Computed values

LiAsF6 [#148] by r2SCAN → lattice constant c 13.04 Å, mean distance to the nearest neighbour 1.776 Å, shortest distance from As to its first shell of neighbours 1.743 Å, longest distance from As to its first shell of neighbours 1.743 Å [measured: a = 5.016, c = 13.028 Å (powder XRD)]
CaNiGeH [#129], +0.5% biaxial strain in the (100) plane by PBEsol → lattice constant c 7.599 Å, density 4.822 g/cm³, mean distance to the nearest neighbour 2.304 Å, shortest distance from H to its first shell of neighbours 2.286 Å, longest distance from H to its first shell of neighbours 2.292 Å, strain normal to the (100) plane -0.235 % [measured: unstrained CaNiGeH (P4/nmm): a = 3.999, c = 7.76 Å (diffraction)]
Ga7Te10 [#155], -1.2% uniaxial strain along [1-100] by r2SCAN → lattice constant c 18.06 Å, density 5.335 g/cm³, mean distance to the nearest neighbour 2.604 Å, shortest distance from Te to its first shell of neighbours 2.562 Å, longest distance from Te to its first shell of neighbours 2.686 Å, mean transverse strain 0.213 % [measured: unstrained Ga7Te10 (R32): a = 14.323, c = 17.855 Å (diffraction)]
SrPbTi2O6 [I4mm], +1.5% uniaxial strain along [100] by PBE → lattice constant c 8.368 Å, density 6.274 g/cm³, mean distance to the nearest neighbour 2.027 Å, shortest distance from O to its first shell of neighbours 1.791 Å, longest distance from O to its first shell of neighbours 1.984 Å, mean transverse strain -1.672 %
SiO2 [#119], -1.5% biaxial strain in the (100) plane by PBEsol → lattice constant c 11.99 Å, density 1.601 g/cm³, mean distance to the nearest neighbour 1.617 Å, shortest distance from Si to its first shell of neighbours 1.611 Å, longest distance from Si to its first shell of neighbours 1.633 Å, strain normal to the (100) plane 1.213 % [measured: unstrained SiO2 (amorphous, fused quartz): density = 2200 kg/m³ (298 K)]
rutile VO2 [#136], +0.8% biaxial strain in the (100) plane by PBEsol → lattice constant c 2.829 Å, density 4.734 g/cm³, mean distance to the nearest neighbour 1.912 Å, shortest distance from O to its first shell of neighbours 1.912 Å, longest distance from O to its first shell of neighbours 1.921 Å, strain normal to the (100) plane -1.001 % [measured: unstrained VO2 (C4 (rutile type), P42/mnm): density = 4.65 g/cm³; unstrained VO2 (R, P42/mnm): a = 4.55, c = 2.86 Å]
MnSn2 [#140], +0.5% uniaxial strain along [100] by PBE → lattice constant c 5.396 Å, density 8.176 g/cm³, mean distance to the nearest neighbour 2.779 Å, shortest distance from Sn to its first shell of neighbours 2.819 Å, longest distance from Sn to its first shell of neighbours 3.513 Å, mean transverse strain -0.066 % [measured: unstrained MnSn2 (CuAl2 (C16) type, I4/mcm): c = 5.445 Å (X-ray diffraction)]
Mn6AuGaC2 [#123], +1% biaxial strain in the (100) plane by PBE → lattice constant c 7.841 Å, density 8.566 g/cm³, mean distance to the nearest neighbour 2.108 Å, shortest distance from C to its first shell of neighbours 1.945 Å, longest distance from C to its first shell of neighbours 1.983 Å, strain normal to the (100) plane -0.946 %
MnIrGa2 [P4/mmm], -0.5% uniaxial strain along [100] by PBEsol → lattice constant c 6.508 Å, density 12.01 g/cm³, mean distance to the nearest neighbour 2.595 Å, shortest distance from Ir to its first shell of neighbours 2.606 Å, longest distance from Ir to its first shell of neighbours 3.254 Å, mean transverse strain 0.192 %
CuHFCl [#160], +2% biaxial strain in the (0001) plane by PBE+D3(BJ) (remark: doubtful) → lattice constant c 16.12 Å
alpha-AgF2 [Pbca] by r2SCAN+D3(BJ) (remark: doubtful) → lattice constant c 5.564 Å [measured: a = 5.568, b = 5.831, c = 5.101 Å (orthorhombic Pbca, single crystal, single-crystal X-ray diffraction, on the paper's own axes)]
V2RuFe [#123], +0.8% biaxial strain in the (100) plane by PBEsol → lattice constant c 5.822 Å, density 8.644 g/cm³, mean distance to the nearest neighbour 2.504 Å, shortest distance from Fe to its first shell of neighbours 2.480 Å, longest distance from Fe to its first shell of neighbours 2.480 Å, strain normal to the (100) plane -0.848 %
tetragonal perovskite KNbO3, +2.4% uniaxial strain along [100] by PBEsol → lattice constant c 4.027 Å, density 4.612 g/cm³, mean distance to the nearest neighbour 2.109 Å, shortest distance from K to its first shell of neighbours 2.781 Å, longest distance from K to its first shell of neighbours 2.929 Å, mean transverse strain -0.566 % [measured: unstrained KNbO3 (orthorhombic, Amm2): density = 4.617 g/cm³; unstrained KNbO3 (tetragonal, P4mm): a = 3.997, c = 4.063 Å]
ordered InP0.5As0.5 [#122], +0.8% biaxial strain in the (100) plane by PBEsol → lattice constant c 12.05 Å, density 5.168 g/cm³, mean distance to the nearest neighbour 2.578 Å, shortest distance from P to its first shell of neighbours 2.558 Å, longest distance from P to its first shell of neighbours 2.559 Å, strain normal to the (100) plane -0.887 %
Mg5Zn2O7 [#166], -2.25% uniaxial strain along [11-20] by PBEsol → lattice constant c 51.38 Å, density 4.627 g/cm³, mean distance to the nearest neighbour 2.086 Å, shortest distance from Mg to its first shell of neighbours 2.077 Å, longest distance from Mg to its first shell of neighbours 2.130 Å, mean transverse strain 0.532 %
BaSrZr2O6 [#160] by PBEsol (remark: doubtful) → lattice constant c 14.45 Å